{"compound": "pyrite-type platinum diantimonide", "space_group": "Pa-3", "method": "r2SCAN+rVV10", "cell length a [Å]": 6.478, "expt.": "a = 6.44 Å (pyrite type)"}
{"compound": "K2ZnSn2Se6", "space_group": "P4/ncc", "system": "on the r2SCAN+rVV10 structure", "method": "B3LYP", "calculated band gap E_g [eV]": 2.77, "expt.": "K2ZnSn2Se6 (tetragonal): band gap 1.71 eV"}
{"compound": "trichromium dicarbide", "space_group": "Pnma", "method": "rev-vdW-DF2", "Cr spin magnetic moment m_s [μ_B]": 0.00, "C spin magnetic moment m_s [μ_B]": 0.00}
{"compound": "kesterite CZGeSe", "method": "r2SCAN0", "calculated lowest direct bandgap [eV]": 2.13, "expt.": "band gap 1.38 eV (powder, diffuse reflectance)"}
{"compound": "Co2MnSn", "space_group": "Fm-3m", "method": "revPBE+D3", "heat of formation [eV atom⁻¹]": -0.17, "expt.": "formation enthalpy -62.41 kJ/mol (powder, 298 K, high-temperature direct synthesis calorimetry)"}
{"compound": "Ba2 Gd1 In1 Te5", "space_group": "Cmc2₁", "method": "r2SCANh", "remark": "in its own antiferromagnetic order", "magnetic moment per atom [μ_B/atom]": 0.00}
{"compound": "Br1 Cd1 Hg1 S1", "space_group": "Cmmm", "method": "r2SCAN+D4", "cell length a [Å]": 9.601, "lattice parameter b [Å]": 16.574, "cell parameter along the c axis [Å]": 5.462}
{"compound": "holmium(III) phosphate", "space_group": "I4₁/amd", "method": "PBE0", "single-crystal elastic constant C33 [GPa]": 391, "single-crystal elastic constant C44 [GPa]": 79.2, "single-crystal elastic constant C66 [GPa]": 20.1}
{"compound": "chalcopyrite silver indium disulfide", "space_group": "I-42d", "system": "on the r2SCAN structure", "method": "PBE0", "calculated band gap E_g [eV]": 2.11, "expt.": "band gap 1.87 eV (tetragonal chalcopyrite)"}
{"compound": "calcite-type zinc(II) carbonate", "method": "LAK", "single-crystal elastic constant C33 [GPa]": 173, "single-crystal elastic constant C44 [GPa]": 45.6, "single-crystal elastic constant C66 [GPa]": 72.2}
{"compound": "Li2In2SiSe6", "space_group": "Cc", "method": "vdW-DF3-opt2", "heat of formation [eV atom⁻¹]": -0.73}
{"compound": "calcite-type vanadium(III) borate", "method": "r2SCAN meta-GGA", "V spin magnetic moment m_s [μ_B]": 1.60}
{"compound": "NaCl-type baria", "method": "HSE06 hybrid DFT", "mean atomic volume [Å³/atom]": 21.2}
{"compound": "orthorhombic silicon(IV) sulfide", "method": "OFR2", "cell length a [Å]": 5.692, "lattice parameter b [Å]": 9.587, "cell parameter along the c axis [Å]": 5.544, "expt.": "a = 5.564 Å (structure determination, on the paper's own axes)"}
{"compound": "L12 Mn3Ir", "space_group": "Pm-3m", "method": "vdW-DF-cx", "heat of formation [eV atom⁻¹]": -0.20}
{"compound": "osmium sesquisilicide", "space_group": "Pbcn", "method": "rVV10", "mean atomic volume [Å³/atom]": 14.6, "expt.": "volume 13.74 Å³/atom (diffraction)"}